When Ta2TiSi3C6 [P3m1, No. 156] (under +3.6% shear between [0001] and [11-20]) is calculated with PBEsol, the lowest optical-branch frequency at the BZ center (negative for an imaginary mode) is 39.91 cm⁻¹.

When Rb2Ca2PAs [P4mm, No. 99] is calculated with LDA, the E_form is -0.87 eV per atom.

We ran HSE06 on Ba5Se4Te [I4/m, No. 87] (remark: without LO-TO splitting) and found that its highest phonon wavenumber at q = 0 (without LO–TO splitting) is 131 cm⁻¹.

We ran GW (G0W0@r²SCAN) on Sr2InTaO6 [Fm-3m, No. 225] and found that its calculated lowest direct bandgap is 6.117 eV. In the lab, Sr2InTaO6 (P21/c) shows a band gap of 3.84 eV (powder, diffuse reflectance).

We ran HSE06 on MgPt2Si [I4/mmm, No. 139] and found that its electronic density of states near the Fermi level (within about 0.2 eV) is 0.484 states/eV per atom and its average Fermi velocity is 5.190 10⁵ m/s.

When TaRhPt2 [P4/mmm] is calculated with LDA (VWN), the electronic density of states near the Fermi level (within about 0.2 eV) is 0.277 states/eV per atom and the average Fermi velocity is 3.467 10⁵ m/s.

We ran r²SCAN on TiSiC2 [P63mc] and found that its harmonic mean of the directional hole effective masses is 0.714 m0, its VRH shear modulus G is 86.02 GPa, its E_Hill is 224.1 GPa, its elastic constant C11 is 354.3 GPa and its elastic constant C12 is 116.6 GPa.

When Ti2Pt2NiCuAl2 [P-4m2, No. 115] is calculated with HSEsol (remark: without LO-TO splitting), the highest phonon wavenumber at q = 0 (without LO–TO splitting) is 355 cm⁻¹.